HSE06 gives HfZr2SiC4 (space group P3m1) a theoretical band-gap energy of 1.39 eV.
HSE06 predicts that Ag3 Fr1 S2 (space group #164) has an electron band mass of 0.57 mₑ.
MACE-MPA-0 (machine-learned potential) predicts that Ge1 Mg1 N4 Sc2 (space group #121) has a volume of 13.5 Å^3/atom.
LAK gives Ag2 Bi1 Ga1 Ge1 O6 (space group #5) a median energy of optical transitions of 6.658 eV.
PBEsol predicts that Cd2 Mg1 Te3 (space group #5) (+3% [100]/[010] shear strain) (remark: doubtful) has a harmonic average of the effective mass of holes over crystal directions of 0.371 mₑ.
DD-r²SCANH predicts that Mg1 O7 Pb2 Si2 (space group #113) has a theoretical lowest direct bandgap of 5.090 eV.
WC predicts that Au1 Hg3 Sr2 (space group #44) has an enthalpy of formation of -0.64 eV/atom.
GW (G0W0@PBE) predicts that Cd1 Cu2 Ga2 S6 Zn1 (space group #1) (biaxial ε∥ = -1.2%, (001) plane) has a theoretical lowest direct bandgap of 1.084 eV.
HISS+SOC predicts that ZnPb4S3Se2 (space group I4/mmm) has a theoretical band-gap energy of 1.24 eV.
r2SCAN gives Ga1 Mg2 Ni1 O6 (space group #146) (biaxial ε∥ = +0.5%, (0001) plane) an a-axis lattice constant of 5.044 angstrom, a cell length c of 13.06 angstrom, a D_calc of 4.727 g/cm3, an average nearest-neighbor distance of 1.910 angstrom, a distance from oxygen to the closest atom in its first coordination shell of 1.863 angstrom and a distance from oxygen to the furthest atom in its first coordination sphere of 2.116 angstrom.
r2SCAN predicts that ScBiO4 (space group Cmmm) (+0.5% biaxial strain in the (010) plane) has a median energy of optical transitions of 6.435 eV, an E(ε) − E(0) of 0.788 meV atom⁻¹ and a ⟨σ∥⟩ (tension positive) of 2.279 GPa.
Experiment gives TiSi2 (P6422) a = 4.71, c = 6.53 Å (film, convergent-beam electron diffraction with pattern matching). Experiment gives unstrained TiSi2 (orthorhombic, Fddd) a density of 4.13 g/cm³ (X-ray density). r2SCAN gives C40 TiSi2 (space group P6222) (+0.5% uniaxial strain along [1-100]) an a-axis lattice constant of 4.722 angstrom, a cell length c of 6.559 angstrom, a D_calc of 4.104 g/cm3, an average nearest-neighbor distance of 2.564 angstrom, a distance from titanium to the closest atom in its first coordination shell of 2.585 angstrom and a distance from titanium to the furthest atom in its first coordination sphere of 2.773 angstrom.
GW (G0W0@r²SCAN) predicts that C6 Hf1 Si4 Zr1 (space group #8) (biaxial ε∥ = +1%, (001) plane) has a theoretical band-gap energy of 1.00 eV.
PBEsol gives Cu2 Lu1 O2 Sc1 Se2 (space group #99) an imaginary part of the refractive index at 193 nm of 2.173.
PBEsol gives CaReF6 (space group R-3m) a volume of 12.6 Å^3/atom.
PBEsol gives S1 Sn5 Te4 (space group #44) (P = 4 GPa) a distance from sulfur to the furthest atom in its first coordination sphere of 2.818 angstrom and a ΔV/V0 of -7.718 %.